First-principles data

zinc-blende silver(I) bromide, +1.5% biaxial strain in the (001) plane, other dimensions held | PBEsol+D3(BJ) | theoretical bandgap energy 0.8 eV; vs experiment: unstrained AgBr (Fm-3m): band gap 2.5 eV (powder, UV-vis diffuse reflectance)
MgScAlO$_{4}$ in R3m, +0.8% uniaxial strain along [11-20] | DFT-PBEsol | mean transverse normal strain -0.258 %
ordered In$_{0.5}$Ga$_{0.5}$CuO$_{2}$ in P$\bar{3}$m1 | mBJ | CBM effective mass 0.58 m_e
Cr$_{5}$B$_{2}$Si in I4/mcm | DFT-PBE | largest local magnetic moment (spin contribution) 0.000 Bohr magnetons
moissanite-6H (silicon carbide), +1.2% biaxial strain in the (11-20) plane | GFN1-xTB (tight binding) | theoretical bandgap energy 2.2 eV; vs experiment: unstrained SiC (6H, P63mc): band gap 3.0 eV (298 K)
CoPt in Pm-3m | EAM (force field) (remark: without LO-TO splitting) | highest Γ-point phonon frequency 225 1/cm
rock-salt ScN in Fm-3m, -3% biaxial strain in the (001) plane | TPSS | volume 11 A^3/atom; vs experiment: unstrained ScN (Fm-3m): volume 11.46 Å³/atom (diffraction)
BaTiV$_{2}$O$_{8}$ in I$\bar{4}$m2 | LDA+U | CBM effective mass 1.22 m_e
ordered MgSn$_{0.5}$Si$_{0.5}$N$_{2}$ in I$\bar{4}$ | PET-OMAD-S+D3(BJ) (machine-learned potential) | ΔH$_{f}$ -0.9 eV per atom
KPbIClBr in Pmmm | PET-MAD-S 1.6 (machine-learned potential) (remark: without LO-TO splitting) | highest Γ-point phonon frequency 145 1/cm
1T-nickel ditelluride in P$\bar{3}$m1, +2% biaxial strain in the (0001) plane | r²SCAN+rVV10 (remark: without LO-TO splitting) | highest Γ-point phonon frequency 212 1/cm
BaCr$_{2}$Sb$_{2}$S in P4/mmm | DFT-PBE | N(E) within ~0.2 eV of E$_{F}$ 0.379 states/eV per atom | spin polarization near the Fermi level 49.79 % | largest local magnetic moment (spin contribution) 3.305 Bohr magnetons
SnTiC$_{2}$ in R$\bar{3}$m | DFT-PBEsol | ΔH$_{f}$ 0.4 eV per atom
ordered Sn$_{0.125}$Si$_{0.875}$ in Pm | DFT-HSE06 | theoretical bandgap energy 0.5 eV
In$_{3}$Sn$_{2}$ in C2/m | DFT (LDA) | theoretical bandgap energy 0.0 eV
ScTiInC in P$\bar{6}$m2, +5.4% shear strain between [0001] and [11-20] | LAK | N(E) within ~0.2 eV of E$_{F}$ 0.526 states/eV per atom
SnPbSeTe in P4/mmm, +3% uniaxial strain along [001] | DFT-PBEsol | cell length a 4.377 Å | c-axis length 6.419 Å | density ρ 7.192 g/cm3 | mean nearest-neighbour (NN) spacing 3.095 Å | minimum first-shell coordination distance d$_{min}$ of Pb 3.095 Å | maximum first-shell bond length around lead 3.209 Å
ScYO$_{3}$ in R3c, -0.75% uniaxial strain along [0001] | PET-MAD-S 1.6 (machine-learned potential) | strain-induced change in total energy 0.343 meV/atom | uniaxial normal stress (compression negative) -1.167 GPa
La2CuAl in P4/mmm, -1% uniaxial strain along [001] | DFT-PBE | mean transverse normal strain 0.378 %
hafnium germanate (HfGeO$_{4}$) in P$\bar{4}$m2 | rev-vdW-DF2 (remark: doubtful) | hole conductivity effective mass (directional harmonic mean) 1.621 m_e
Ba2LiOsO6 in Fm-3m | DFT-PBEsol | N(E) within ~0.2 eV of E$_{F}$ 0.503 states/eV per atom
Sr$_{2}$MnCoO$_{6}$ in P4/mmm | DFT (LDA) | total magnetic moment per atom 0.5 μB per atom
TaNb$_{3}$VN$_{5}$ in R3m | WC | N(E) within ~0.2 eV of E$_{F}$ 0.555 states/eV per atom
ordered GeS$_{0.25}$Se$_{0.75}$ in Pm, +2.4% uniaxial strain along [100] | rVV10 | lowest zone-center optical phonon frequency (negative if imaginary) 29.88 1/cm